Calculated properties

* Na$_3$Pb$_2$ in C2/m, [001]–[010] shear strain: +4.5%: DFT-LDA (remark: doubtful) density of states within about 0.2 eV of the Fermi level 0.303 states/eV per atom
* B3N2As in P3m1: DFT (PBEsol) density of states within about 0.2 eV of the Fermi level 0.104 states/eV per atom
* SnCdTe2 in R-3m: r2SCAN meta-GGA density of states within about 0.2 eV of the Fermi level 0.215 states/eV per atom, mean Fermi velocity 6.028 10⁵ m/s
* tungsten carbide in P6$_3$mc: DFT (PBEsol) density of states within about 0.2 eV of the Fermi level 0.410 states/eV per atom
* PtPd$_2$ in P-3m1: DFT (PBEsol) density of states within about 0.2 eV of the Fermi level 2.040 states/eV per atom, mean Fermi velocity 2.942 10⁵ m/s
* fluorite-type purple plague: DFT (PBEsol) density of states within about 0.2 eV of the Fermi level 0.304 states/eV per atom, mean Fermi velocity 10.93 10⁵ m/s, shear modulus (Hill average) 41.87 GPa, Young's modulus (Hill average) 112.1 GPa, elastic constant C11 154.9 GPa, elastic constant C12 96.10 GPa
* TiReS$_2$Te$_2$ in P-6m2, 1 GPa: r²SCAN+rVV10 density of states within about 0.2 eV of the Fermi level 0.570 states/eV per atom
* simple cubic silicon: SCAN density of states within about 0.2 eV of the Fermi level 0.398 states/eV per atom, mean Fermi velocity 13.47 10⁵ m/s
* beta-MnO2 in P42/mnm, -1% biaxial strain in the (001) plane: DFT-LDA density of states within about 0.2 eV of the Fermi level 0.246 states/eV per atom, largest spin moment on one atom 2.575 μB; vs lab value: unstrained MnO2 (rutile, P42/mnm): ordered moment 2.34 μB (for Mn, neutron scattering)
* NbMoS$_4$ in P-6m2, +0.75% strain applied along the [11-20] axis: PBE+D3(BJ) density of states within about 0.2 eV of the Fermi level 0.431 states/eV per atom, energy relative to the unstrained cell 0.444 meV/atom, uniaxial stress, positive in tension 1.301 GPa
* AgCoPdSn in Pm: r²SCAN+rVV10 density of states within about 0.2 eV of the Fermi level 0.460 states/eV per atom, spin polarisation near the Fermi level -26.61 %, largest spin moment on one atom 1.802 μB
* WNbS$_2$Se$_2$ in P3m1: PBE+D3(BJ) density of states within about 0.2 eV of the Fermi level 0.460 states/eV per atom
* WReTe$_4$ in P-6m2, 1 GPa: DFT-LDA density of states within about 0.2 eV of the Fermi level 0.605 states/eV per atom, largest spin moment on one atom 0.000 μB
* cubic perovskite barium ruthenate in Pm-3m: DFT (PBE) (remark: doubtful) density of states within about 0.2 eV of the Fermi level 0.564 states/eV per atom, largest spin moment on one atom 1.027 μB
* HgB$_2$CSn in Pmn2$_1$: rev-vdW-DF2 density of states within about 0.2 eV of the Fermi level 0.300 states/eV per atom
* Co$_2$NiAl in Fm-3m, 6 GPa: DFT (PBE) density of states within about 0.2 eV of the Fermi level 0.819 states/eV per atom, mean Fermi velocity 2.303 10⁵ m/s, spin polarisation near the Fermi level -45.58 %, largest spin moment on one atom 0.982 μB